DFT results

Crystal; Space group; Case; Functional; Result; experimental value
ZrNb3O6; P6322; (11-20) surface; r2SCAN; surface energy γ 1.52 J m⁻²; -
HoNbO3; Pca21; -; r2SCAN+U; E_form -3.44 eV/atom; -
trigonal AgScSe2; P-3m1, #164; carriers: holes; a thermal average over PBEsol's bands (fitted to HSE06's, with spin-orbit coupling); m*h,cond (HSE06 bands) 0.331 mₑ; -
monoclinic ThHf2O6; C2/m, #12; -; PBE0; "theoretical lowest direct bandgap 7.45 eV; theoretical Eg^SOC 7.23 eV; crystal density 8.70 g cm⁻³; energy above the lowest-energy combination of other phases 51 meV per atom"; -
monoclinic Rb2CuZnSiAs3; Pm, #6; -; an independent-particle absorption spectrum (r2SCAN, shifted to HSE06's gap); "theoretical optical absorption edge minus bandgap 0.57 eV; Δn at 589 nm 1.653; n at 589 nm 3.25"; -
Sr3Fe2TeO9; P-3m1; -; HSE06; "optical birefringence at a wavelength of 193 nm based on the HSE06 electronic structure 0.162; 193 nm refractive index calculated with the HSE06 hybrid functional 1.51"; -
Ba6Y2Al4O15; P2/c; -; r2SCAN; volume per atom 15.7 Å³ per atom; -
Rb4Mg3Hg3Te8; I222; -; HSE06; "theoretical lowest direct bandgap 2.10 eV; theoretical Eg^SOC 1.87 eV"; -
wurtzite CuCl; -; -; r2SCAN; theoretical E_gap 1.01 eV; CuCl (phase not stated): band gap 3.4 eV (4.2 K, direct)
hexagonal Sc7B10S2; P-6m2, #187; -; r2SCAN; volume per atom 11.5 Å³ per atom; -
triclinic Al2Ge2O7; P-1, #2; -; HSE06; phonon thermal conductivity in the direction of highest conductivity at 300 K from HSE06 Boltzmann transport calculations 15.22 W m-1 K-1; -
rutile GeO2; -; temperature: 300; HSE06; "lattice part of the thermal conductivity parallel to c at 300 K (Boltzmann transport theory, HSE06 hybrid DFT) 62.85 W m-1 K-1; ΔκL/κL from natural to isotopically pure composition (HSE06, 300 K) 5.3 %"; GeO2 (P42/mnm): thermal conductivity 52.9 W/(m K) (film, 1100 nm, along c, 300 K, time-domain thermoreflectance)
SbAsTe3; C2/m; -; r2SCAN+rVV10; theoretical E_gap 0.60 eV; -
triclinic La2Y2Hf3O12; P-1, #2; -; r2SCAN with the gap of HSE06, with independent particles; "largest principal refractive index in the long-wavelength limit 2.00; single-oscillator energy E0 10.3 eV"; -
orthorhombic LiTiO2; Pmmn, #59; -; r2SCAN; volume per atom 9.0 Å³ per atom; -
BaHgSnP2; Cc; -; r2SCANh; volume per atom 27.2 Å³ per atom; -
Pt2Ga2Ge; P-3m1; -; r2SCAN; "crystal density 11.93 g cm⁻³; energy above the lowest-energy combination of other phases 130 meV per atom; E_coh per atom 4.63 eV/atom; total density of states (TDOS) at EF 0.35 per eV per atom"; -
orthorhombic MgGa2GeN4; Cmc21, #36; -; r2SCAN; "crystal density 5.27 g cm⁻³; energy above the lowest-energy combination of other phases 26 meV per atom; E_coh per atom 4.47 eV/atom"; -
CaAs2O6; P-31m; -; fully quasi-harmonic phonons in HSE06 (with r2SCAN's k-mesh correction); directionally averaged coefficient of linear thermal expansion at 300 K from HSE06 within the full quasiharmonic approximation 6.5 10⁻⁶/K; -
tetragonal ZnB2O4; I-4, #82; -; HSE06; theoretical E_gap 6.94 eV; -
monoclinic Pt2VO6; P2/m, #10; -; r2SCAN+U; volume per atom 11.0 Å³ per atom; -
cubic Tl2O; Fd-3m, #227; -; HSE06 with spin-orbit coupling; "offset of the lowest direct bandgap above the fundamental bandgap (HSE06 hybrid functional with spin–orbit interaction) 0.36 eV; decrease in the HSE06 bandgap on including SOC 0.09 eV"; -
tetragonal CeHf3Zr4O16; I-4m2, #119; -; r2SCAN; "clamped-ion dielectric permittivity ε(∞) 5.25; lowest optical phonon frequency 72 1/cm; highest Γ-point phonon frequency including LO–TO splitting 732 1/cm"; -
rhombohedral Ca2BN2; R-3m, #166; -; PBEsol; "rigidity modulus 10 GPa; modulus of elasticity 27 GPa"; -